Relaxed structures from a DFT study of Cu on Sr's site in SrTiO3 (Pm-3m)

They can include metastable forms and reference structures, such as a clean host or a free molecule. Learned potentials proposed many of the starting structures, and made any amorphous part.

A periodic cell (CuO36Sr11Ti12, charge -1), relaxed in r2SCAN with forces of up to 0.15 eV/Å left:
60
Lattice="3.9067 7.8133 3.9067 3.9067 3.9067 -7.8133 -3.9067 7.8133 -3.9067" pbc="T T T"
O 1.946 7.812 -9.753
Ti 1.896 9.794 -9.81
Ti 1.891 13.641 -9.803
O 0.028 9.745 -9.695
O 1.992 5.877 -7.807
Sr 3.883 7.797 -7.831
O -1.943 9.771 -7.811
O 2 9.759 -7.804
Sr -0.027 11.71 -7.834
Sr 3.887 11.717 -7.816
O 1.986 13.684 -7.802
Sr 3.88 15.639 -7.83
O 0.032 5.881 -5.869
Ti 1.931 5.864 -5.866
O -1.908 7.816 -5.909
O 2.003 7.819 -5.85
O 0.021 9.748 -5.875
Ti 5.843 9.75 -5.867
Ti 1.913 9.758 -5.895
O 1.948 11.724 -5.856
Ti 1.924 13.681 -5.88
O 1.965 3.909 -5.829
O 3.93 5.887 -5.794
O 5.852 7.818 -5.847
Ti -2.015 9.736 -5.837
O 3.93 9.808 -5.829
O 3.932 13.639 -5.843
O 2.01 15.628 -5.844
O -1.892 5.814 -3.903
O 1.959 5.873 -3.901
Sr -0.054 7.809 -3.921
Sr 3.884 7.817 -3.908
O -1.891 9.816 -3.904
O 1.956 9.771 -3.903
O 5.905 9.753 -3.896
Sr -0.035 11.715 -3.922
Sr 3.775 11.728 -3.906
Cu 6.822 11.708 -3.909
O 1.976 13.659 -3.906
Sr 3.883 15.617 -3.913
O 0.024 2.043 -2.004
O 2.025 3.913 -1.965
Ti 1.913 5.844 -1.963
O 3.933 9.738 -1.956
Ti 1.912 9.766 -1.965
O 2.02 11.719 -1.955
O 0.025 13.59 -2.007
O 0.02 5.822 -1.947
O 3.924 5.903 -1.949
O -1.852 7.815 -1.896
O 1.938 7.817 -1.94
O 0.02 9.814 -1.939
Ti 5.847 9.758 -1.938
Ti 1.893 13.702 -1.936
O 1.957 5.854 0.006
Sr 3.883 7.808 0.012
O 1.968 9.773 0.004
Sr 3.879 11.724 -0.014
O 2.027 7.817 1.936
Ti 1.94 9.782 1.936
